[HSE06 hybrid DFT] WRh2Co in Ama2: magnetic moment = 0.39 μB/atom
[WC] CoNi3Se4 in P-43m: magnetic moment = 0.18 μB/atom
[r2SCAN meta-GGA] Co2PdNi3 in P3m1: magnetic moment = 1.03 μB/atom
[r2SCAN meta-GGA] TaCoNiAl in R-3m, superlattice period 2 + 2: magnetic moment = 0.34 μB/atom
[DFT (PBEsol)] Ti10VCr in P-62m, 1 + 1 superlattice: magnetic moment = 0.19 μB/atom
[r2SCAN meta-GGA] Mn2FeIr2CoAlGa in P-4m2, superlattice period 2 + 2: magnetic moment = 1.39 μB/atom
[vdW-DF2] CdNiSn2N4 in I-4, 1 + 1 superlattice: magnetic moment = 0.25 μB/atom
[WC] Sc6Ru4FeCo in P4/mmm, 1 + 1 superlattice: magnetic moment = 0.11 μB/atom
[TASK] MnFeW2P4 in P-6m2, 2 + 2 superlattice: magnetic moment = 0.51 μB/atom
[DFT (PBEsol)] MnFePt2Ni4 in P-4m2, 1 + 1 superlattice: magnetic moment = 1.02 μB/atom
[HISS] FeCo2Si in Fm-3m: magnetic moment = 1.50 μB/atom [observed: saturation moment per atom 1.5 μB (L2_1 Heusler)]
[SOGGA11] EuAuAs in P63/mmc: magnetic moment = 2.33 μB/atom [observed: saturation moment per atom 2.253 μB (in a saturating field, along c, 2 K, vibrating sample magnetometry)]